Calculations on RuSe2 (P6_3/mmc) with r2SCAN+D3(BJ) yield a volume of 20.3 A^3/atom. In experiments on RuSe2 (Pa-3), the volume is 17.42 Å³/atom (diffraction).

With r2SCAN, we obtain for CrFeTa2 (P4/mmm) (remark: doubtful: the run may have ended in a false, metastable or unconverged electronic or spin state) a net spin moment of 0.24 μB/atom.

With HSE06, we obtain for C2MgSiTi4 (P-6m2) a formation energy from the elements of -0.75 eV/atom.

With optB88-vdW, we obtain for C5H7N11O6 (P-1) a calculated band gap of 1.65 eV.

With HSE06, we obtain for AgAlY (Imm2) a calculated band gap of 0.00 eV.

Calculations on Ba3CdIn3Sr3Zn2 (Imm2) with HSE06 yield a formation energy from the elements of -0.33 eV/atom.

With r2SCAN, we obtain for Al2C2NbZr3 (P3m1) (-1% (0001) biaxial strain) a strain perpendicular to the (0001) plane of 0.719 %.

Calculations on AlO6Pb2Ta (P4/mmm) with r2SCAN yield a formation energy from the elements of -2.46 eV/atom.

With HSE06, we obtain for B2 IrAl (Pm-3m) (+0.75% uniaxial strain along [001]) a calculated band gap of 0.00 eV.

Calculations on Co3Rh2 (I4/mmm) with PBEsol+SOC yield a net spin moment of 1.01 μB/atom.

With WC, we obtain for SrLaZn2Si2 (P-3m1) (+2.25% biaxial strain in the (0001) plane) a density of states within about 0.2 eV of the Fermi energy of 0.415 states/eV per atom, a strain energy E_s of 10.38 meV atom⁻¹ and a direction-averaged in-plane stress σ_ip (positive for tension) of 3.197 GPa.

With HSE06, we obtain for AlMg5Ni6 (Immm) a calculated band gap of 0.00 eV.

Calculations on GePt6Si2 (Fmmm) with PBEsol yield a calculated band gap of 0.00 eV.

With PBEsol, we obtain for CoLaMnP2 (F222) a formation energy from the elements of -1.08 eV/atom.

Calculations on AlCoPtTi (F-43m) with r2SCAN-L yield a volume of 14.0 A^3/atom.

With r2SCAN, we obtain for Co2Cu3Ni2 (Imm2) (-1% uniaxial strain parallel to [001]) a volume of 11.0 A^3/atom.

With PBEsol, we obtain for CrHf2N4Ti (Pmm2) (+0.8% (100) biaxial strain) a d_max from N to its first coordination shell of 2.253 Å and a strain perpendicular to the (100) plane of -0.473 %.

Calculations on CrPb2 (P6_222) with AM05 yield a density of states within about 0.2 eV of the Fermi energy of 0.662 states/eV per atom, a spin polarization near E_F of 2.20 % and a max. atomic spin moment m_s of 3.861 μ_B.

Calculations on IrPt5 (C2/m) (at 4 GPa) with PET-MAD-S 1.6 (machine-learned potential) yield a volume of 14.9 A^3/atom.

Calculations on HgMgS2 (Cm) (+2% (001) biaxial strain) with r2SCAN yield a volume of 24.5 A^3/atom.

With LDA, we obtain for 1T-Se2Ti (+0.75% uniaxial strain parallel to [1-100]) a density of states within about 0.2 eV of the Fermi energy of 0.341 states/eV per atom and a mean carrier speed at the Fermi energy of 3.558 10⁵ m/s.

With r2SCAN+D3(BJ), we obtain for Na2PRb (Pmmn) (remark: doubtful: it includes the strain energy of another functional's geometry) a formation energy from the elements of -0.42 eV/atom.

Calculations on CO2 (P4_2/mnm) (P = 2 GPa) with rVV10 yield an electron effective mass m* of 0.76 m0.

Calculations on Co5Al (P-62m) (at 4 GPa) with PBEsol yield a volume of 10.5 A^3/atom.

With r2SCAN, we obtain for Hg2P4Sr3 (C2/m) a bulk elastic modulus of 54 GPa.

With PET-OMat-S (machine-learned potential), we obtain for In3Pd4Sn3 (P-1) a formation energy from the elements of -0.41 eV/atom.

With r2SCAN, we obtain for CPbZr3 (Cmcm) (-1.6% (010) biaxial strain) a calculated band gap of 0.00 eV.

With BEEF-vdW, we obtain for C11b PdTi2 a density of states within about 0.2 eV of the Fermi energy of 0.695 states/eV per atom and a mean carrier speed at the Fermi energy of 3.838 10⁵ m/s.

Calculations on HfMo2Mn (F-43m) with PET-OMat-S (machine-learned potential) yield a modulus of rigidity (Hill average) of 68.54 GPa, an aggregate Young's modulus Y (VRH) of 183.7 GPa, an elastic tensor component C11 of 330.0 GPa, an elastic tensor component C12 of 122.3 GPa, an elastic tensor component C44 of 51.58 GPa and a Poisson's ratio (Voigt–Reuss–Hill average) of 0.340.

Calculations on CoGe2Pt2Ru (P-6m2) with MS1 (remark: doubtful: it includes the strain energy of another functional's geometry) yield a formation energy from the elements of -0.15 eV/atom.

With r2SCAN, we obtain for CdCu2GeSe2Te2 (C2) a calculated E_g^dir of 0.153 eV.

With MS2, we obtain for Li7Pt (Fm-3m) a volume of 15.4 A^3/atom.